Calculations on zinc aluminate spinel in Fd-3m, No. 227 (under 12 GPa) with HSE06@PBE yield a computed band-gap energy of 6.42 eV.
With TPSS, we obtain for Na2HgO2 in I4/mmm, No. 139 a computed band-gap energy of 1.90 eV.
With PBE0, we obtain for ordered HgSe0.25S0.75 in P-43m, No. 215 a computed band-gap energy of 0.00 eV.
With DFT-PBEsol, we obtain for NaGaTe2 in I-42d a computed band-gap energy of 1.42 eV.
With DFT (LDA), we obtain for RuIrAgMo in P3m1, No. 156 a computed band-gap energy of 0.00 eV.
Calculations on Sr2HgN2 in I4/mmm, No. 139 with HSE06@PBE yield a computed band-gap energy of 1.16 eV.
In experiments on CaF2 (Fm-3m) at ambient pressure, the band gap is 12.0 eV (approximate value). Calculations on calcium fluoride in Fm-3m, No. 225 (under 2 GPa) with DFT-PBE yield a computed band-gap energy of 7.54 eV.
With PBE+SOC, we obtain for ordered Hf0.5Zr0.5N in P-6m2, No. 187 a computed band-gap energy of 0.00 eV.
Calculations on ordered Si0.5Sn0.5 in P-6m2, No. 187 ((0001) in-plane biaxial strain of -1.6%) with GW (G0W0 from PBE) yield a computed band-gap energy of 0.49 eV.
In the lab, unstrained AlP (F-43m) shows a band gap of 2.45 eV (300 K, indirect). With GW (G0W0 from PBE), we obtain for zincblende aluminium phosphide (ε = +2% along [111], all other strain components zero) a computed band-gap energy of 2.28 eV.
With DFT-PBEsol, we obtain for InBNP in P3m1 a computed band-gap energy of 0.00 eV.
Experimentally, unstrained LaNi2P2 (I4/mmm) has a band gap of 0 eV (a metal, no gap). With DFT-r2SCAN, we obtain for LaNi2P2 in I4/mmm, No. 139 (in the CaNi2P2 lattice) a computed band-gap energy of 0.00 eV.
In experiments on CdS (hexagonal, P63mc), the band gap is 2.42 eV. Calculations on CdS in Cmc21 with DFT-PBE yield a computed band-gap energy of 1.11 eV.
In experiments on MgGeN2 (Pna21), the band gap is 4.28 eV (film, optical transmittance). Calculations on magnesium germanium nitride in R-3m, No. 166 ((0001) in-plane biaxial strain of -1.5%) with HSE06@PBE yield a computed band-gap energy of 3.76 eV.
Experimentally, ZnS0.5Te0.5 (alloy) has a band gap of 2.36 eV. Calculations on Zn2STe in R3m with DFT-PBE yield a computed band-gap energy of 0.35 eV.
Calculations on AgCuAl2 in P3m1, No. 156 with revPBE+D3(BJ) yield a computed band-gap energy of 0.00 eV.
Calculations on B2NP in P-4m2, No. 115 ((001) in-plane biaxial strain of -1.5%) with GFN1-xTB (tight binding) yield a computed band-gap energy of 2.27 eV.
Experiment gives unstrained In0.5Ga0.5P (alloy, F-43m) a band gap of 1.98 eV. With GW (G0W0 from PBE), we obtain for CuAu-ordered In0.5Ga0.5P in P-4m2, No. 115 (+2% (001) biaxial strain, out-of-plane dimension fixed) a computed band-gap energy of 1.35 eV.
Calculations on VFe2In in Fm-3m with DFT-PBEsol yield a computed band-gap energy of 0.00 eV.
Calculations on B2AsSb in P-4m2, No. 115 ((001) in-plane biaxial strain of -0.75%) with PBE0 yield a computed band-gap energy of 2.03 eV.
With LAK, we obtain for Cd3SnTe4 in P4/mmm a computed band-gap energy of 0.00 eV.
With PBE0@PBE, we obtain for yttrium fluoroselenide in R-3m, No. 166 a computed band-gap energy of 4.52 eV.
With DFT-PBE, we obtain for dolomite CaMgC2O6 in R-3 (-3% biaxial strain in the (0001) plane, other dimensions held) a computed band-gap energy of 5.10 eV.
When unstrained SnS2 (CdI2 type, berndtite, P-3m1) is measured, the band gap is 2.2 eV. With r2SCAN0, we obtain for berndtite (tin(IV) sulfide) in P-3m1, No. 164 ((0001) in-plane biaxial strain of -1%) a computed band-gap energy of 3.05 eV.